Computed values

compound; symmetry; case; functional; remark; highest Γ-point phonon frequency [cm-1]; lab value
HfRh2Zn; P4/mmm; -; PET-MAD-S 1.6 (machine-learned potential); without LO-TO splitting; 215; -
SAt; P-1; -; DFT (LDA); "doubtful: it relaxed to a cell whose proportions differ from the given one's by over 8%; without LO-TO splitting"; 437; -
B20 cobalt monosilicide; P213; uniaxial [110] strain of +2.4%; PET-OMat-S (machine-learned potential); without LO-TO splitting; 427; unstrained CoSi (B20 cubic, P213): highest zone-centre phonon = 423.4 cm⁻¹ (single crystal, 40 K, inelastic neutron scattering)
stannite copper zinc germanium selenide; -; applied [001]–[100] shear of +3.6%; DFT (r2SCAN); without LO-TO splitting; 266; -
Zr2TiRh; P4/mmm; -; DFT-PBEsol; without LO-TO splitting; 237; -
InAl3N3As; P3m1; -; SevenNet-l3i5 (machine-learned potential); "doubtful: it relaxed to a cell whose proportions differ from the given one's by over 8%; without LO-TO splitting"; 615; -
Ti4RuPd; P4/mmm; -2% equibiaxial strain in (001); PET-MAD-S 1.6 (machine-learned potential); without LO-TO splitting; 317; -
Mg2NiAu; Fm-3m; -; DFT-PBEsol; without LO-TO splitting; 295; -